First-principles data

Within PBE, TiSi₂O₆ (space group C2, monoclinic) is found to have a unit-cell edge length a of 9.473 Å, a b lattice parameter of 5.053 Å, a c of 5.766 Å, a crystallographic density D_x of 2.408 g/cm3, an average nearest-neighbor distance ⟨d_NN⟩ of 1.653 Å and a lattice parameter β (conventional cell) of 91.18 deg.
Within PBE, SnSi₅C₃Ge₃ (space group P3m1, trigonal) ([0001] axis strained uniaxially by +0.5%) is found to have a unit-cell edge length a of 3.581 Å, a c of 18.12 Å, a crystallographic density D_x of 4.232 g/cm3, an average nearest-neighbor distance ⟨d_NN⟩ of 2.085 Å, a shortest center-to-vertex distance in the C coordination polyhedron of 1.895 Å and a longest center-to-vertex distance in the C coordination polyhedron of 2.139 Å.
Within r2SCAN, A15 Ti₃Ir is found to have a unit-cell edge length a of 5.000 Å, a crystallographic density D_x of 8.924 g/cm3 and an average nearest-neighbor distance ⟨d_NN⟩ of 2.574 Å. Experiment gives Ti3Ir (Pm-3n) a = 5.009 Å (diffraction).
Within PBEsol, SiGe (space group Pmma, orthorhombic) is found to have a unit-cell edge length a of 3.925 Å, a b lattice parameter of 3.934 Å, a c of 5.555 Å, a crystallographic density D_x of 3.900 g/cm3 and an average nearest-neighbor distance ⟨d_NN⟩ of 2.388 Å.
wurtzite CuCl (space group P63mc) (-3% biaxial strain in the (0001) plane) was studied in PBEsol, where its unit-cell edge length a equals 3.608 Å, its c equals 6.414 Å, its crystallographic density D_x equals 4.548 g/cm3, its average nearest-neighbor distance ⟨d_NN⟩ equals 2.232 Å, its shortest center-to-vertex distance in the Cl coordination polyhedron equals 2.232 Å and its longest center-to-vertex distance in the Cl coordination polyhedron equals 2.300 Å. When unstrained CuCl (P63mc) is measured, a = 3.91, c = 6.42 Å (diffraction). When unstrained CuCl (γ, zincblende, F-43m) is measured, the density is 4.14 g/cm³.
2H-BaMnO₃ (space group P6₃/mmc, hexagonal) was studied in PBEsol, where its unit-cell edge length a equals 5.662 Å, its c equals 4.871 Å, its crystallographic density D_x equals 5.901 g/cm3, its average nearest-neighbor distance ⟨d_NN⟩ equals 2.093 Å, its shortest center-to-vertex distance in the Mn coordination polyhedron equals 1.908 Å and its longest center-to-vertex distance in the Mn coordination polyhedron equals 1.908 Å. Experiment gives BaMnO3 (P63/mmc) a = 5.7, c = 4.816 Å (295 K, powder X-ray diffraction). Experiment gives BaMnO3 (β, hexagonal, P63/mmc) a density of 6.11 g/cm³ (X-ray density).
Within PBE, HfW₂N₃ (space group P2/m, monoclinic) (P = 2.5 GPa) is found to have a unit-cell edge length a of 5.267 Å, a b lattice parameter of 3.072 Å, a c of 7.903 Å, a crystallographic density D_x of 15.28 g/cm3, an average nearest-neighbor distance ⟨d_NN⟩ of 2.158 Å and a shortest center-to-vertex distance in the Hf coordination polyhedron of 2.210 Å.
Within LDA, layered perovskite La₂Ag₂Ti₃O₁₀ (P = 2.5 GPa) is found to have a unit-cell edge length a of 3.783 Å, a c of 27.58 Å, a crystallographic density D_x of 6.707 g/cm3, an average nearest-neighbor distance ⟨d_NN⟩ of 1.970 Å, a shortest center-to-vertex distance in the O coordination polyhedron of 1.731 Å and a longest center-to-vertex distance in the O coordination polyhedron of 1.944 Å. In experiments on La2Ag2Ti3O10 (I4/mmm) at ambient pressure, a = 3.825, c = 28.884 Å (diffraction).
Within PBEsol, Al₃As₂Sb (space group Imm2, orthorhombic) ([100] axis strained uniaxially by +1.6%) is found to have a unit-cell edge length a of 4.200 Å, a b lattice parameter of 12.39 Å, a c of 5.787 Å, a crystallographic density D_x of 3.889 g/cm3, an average nearest-neighbor distance ⟨d_NN⟩ of 2.494 Å and a shortest center-to-vertex distance in the Sb coordination polyhedron of 2.637 Å.
Within PBE, In3Ga5N4As4 (space group P3m1) (+0.75% uniaxial strain along [1-100]) is found to have a unit-cell edge length a of 3.771 Å, a c of 25.10 Å, a crystallographic density D_x of 5.665 g/cm3, an average nearest-neighbor distance ⟨d_NN⟩ of 2.232 Å, a shortest center-to-vertex distance in the In coordination polyhedron of 2.170 Å and a longest center-to-vertex distance in the In coordination polyhedron of 2.618 Å.
Within PBEsol, Ge3C (space group P-4m2) (-1.2% biaxial strain in the (110) plane) is found to have a unit-cell edge length a of 3.616 Å, a c of 10.17 Å, a crystallographic density D_x of 5.744 g/cm3, an average nearest-neighbor distance ⟨d_NN⟩ of 2.180 Å, a shortest center-to-vertex distance in the Ge coordination polyhedron of 2.067 Å and a longest center-to-vertex distance in the Ge coordination polyhedron of 2.366 Å.
Ho₂Fe₄Co₁₃ (space group R3m, rhombohedral) was studied in PBE, where its unit-cell edge length a equals 8.305 Å and its c equals 12.18 Å.
anti-Ruddlesden-Popper Ca₄Sb₂O (space group I4/mmm, tetragonal) (-1% (001) biaxial strain) was studied in PBEsol, where its unit-cell edge length a equals 4.603 Å, its c equals 16.24 Å, its crystallographic density D_x equals 4.054 g/cm3, its average nearest-neighbor distance ⟨d_NN⟩ equals 2.658 Å, its shortest center-to-vertex distance in the Sb coordination polyhedron equals 3.162 Å and its longest center-to-vertex distance in the Sb coordination polyhedron equals 3.282 Å. In experiments on unstrained Ca4Sb2O (I4/mmm), a = 4.677 Å.
Within PBEsol, NaLiS₂ (space group P3m1, trigonal) (+1% (0001) biaxial strain) is found to have a unit-cell edge length a of 4.263 Å, a c of 9.807 Å, a crystallographic density D_x of 2.024 g/cm3, an average nearest-neighbor distance ⟨d_NN⟩ of 2.453 Å, a shortest center-to-vertex distance in the Na coordination polyhedron of 2.688 Å and a longest center-to-vertex distance in the Na coordination polyhedron of 2.877 Å.
Within LDA, RuO2 (space group Pa-3) is found to have a unit-cell edge length a of 4.779 Å, a crystallographic density D_x of 8.097 g/cm3 and an average nearest-neighbor distance ⟨d_NN⟩ of 1.957 Å. In experiments on it, a = 4.859 Å (time-of-flight neutron powder diffraction). In experiments on RuO2 (tetragonal, P42/mnm), the density is 6970 kg/m³ (298 K).
InGaPAs (space group R3m, rhombohedral) ([0001] axis strained uniaxially by -0.75%) was studied in PBEsol, where its unit-cell edge length a equals 4.077 Å, its c equals 19.97 Å, its crystallographic density D_x equals 5.035 g/cm3, its average nearest-neighbor distance ⟨d_NN⟩ equals 2.462 Å, its shortest center-to-vertex distance in the Ga coordination polyhedron equals 2.432 Å and its longest center-to-vertex distance in the Ga coordination polyhedron equals 2.450 Å.
Within PBEsol, TaNbN₂ (space group P6̄m2, hexagonal) is found to have a unit-cell edge length a of 2.928 Å, a c of 5.727 Å, a crystallographic density D_x of 11.79 g/cm3, an average nearest-neighbor distance ⟨d_NN⟩ of 2.214 Å, a shortest center-to-vertex distance in the Ta coordination polyhedron of 2.213 Å and a longest center-to-vertex distance in the Ta coordination polyhedron of 2.213 Å.
RbKBrI (space group P4/mmm, tetragonal) (+3.6% (001) biaxial strain) was studied in PBE, where its unit-cell edge length a equals 5.192 Å, its c equals 7.131 Å, its crystallographic density D_x equals 2.863 g/cm3, its average nearest-neighbor distance ⟨d_NN⟩ equals 3.566 Å, its shortest center-to-vertex distance in the Br coordination polyhedron equals 3.566 Å and its longest center-to-vertex distance in the Br coordination polyhedron equals 3.671 Å.
CsCl-type CsAu (space group Pm-3m) was studied in r2SCAN, where its unit-cell edge length a equals 4.281 Å, its crystallographic density D_x equals 6.982 g/cm3 and its average nearest-neighbor distance ⟨d_NN⟩ equals 3.707 Å. As measured, it has a = 4.263 Å (X-ray diffraction) and a density of 7.065 g/cm³ (CsCl type).
Ge₃SiO₈ (space group Cmmm, orthorhombic) (+1.5% (001) biaxial strain) was studied in r2SCAN, where its unit-cell edge length a equals 6.242 Å, its b lattice parameter equals 6.262 Å, its c equals 5.610 Å, its crystallographic density D_x equals 5.664 g/cm3, its average nearest-neighbor distance ⟨d_NN⟩ equals 1.832 Å and its shortest center-to-vertex distance in the Ge coordination polyhedron equals 1.866 Å.
tetragonal BaTiO₃ (space group P4mm, tetragonal) was studied in PBE, where its unit-cell edge length a equals 3.991 Å, its c equals 4.219 Å, its crystallographic density D_x equals 5.762 g/cm3 and its average nearest-neighbor distance ⟨d_NN⟩ equals 2.090 Å. In experiments on BaTiO3 (P4mm), a = 3.994, c = 4.022 Å (tetragonal, polycrystal, X-ray diffraction) and the density is 6.02 g/cm³ (tetragonal, calculated from crystal structure).
Within PBEsol, Ba₃Ag₂ (space group R3̄, rhombohedral) is found to have a unit-cell edge length a of 10.32 Å, a c of 18.99 Å, a crystallographic density D_x of 5.356 g/cm3, an average nearest-neighbor distance ⟨d_NN⟩ of 3.234 Å, a shortest center-to-vertex distance in the Ba coordination polyhedron of 3.363 Å and a longest center-to-vertex distance in the Ba coordination polyhedron of 4.040 Å.
WMoP₂Cl₂ (space group P6̄m2, hexagonal) was studied in PBE+D3(BJ), where its unit-cell edge length a equals 3.008 Å, its c equals 12.81 Å, its crystallographic density D_x equals 6.824 g/cm3 and its average nearest-neighbor distance ⟨d_NN⟩ equals 2.495 Å.
Within PBE+D3(BJ), W₄S₇Se (space group P3m1, trigonal) is found to have a unit-cell edge length a of 3.169 Å, a c of 24.44 Å, a crystallographic density D_x of 8.114 g/cm3, an average nearest-neighbor distance ⟨d_NN⟩ of 2.419 Å, a shortest center-to-vertex distance in the W coordination polyhedron of 2.403 Å and a longest center-to-vertex distance in the W coordination polyhedron of 2.522 Å.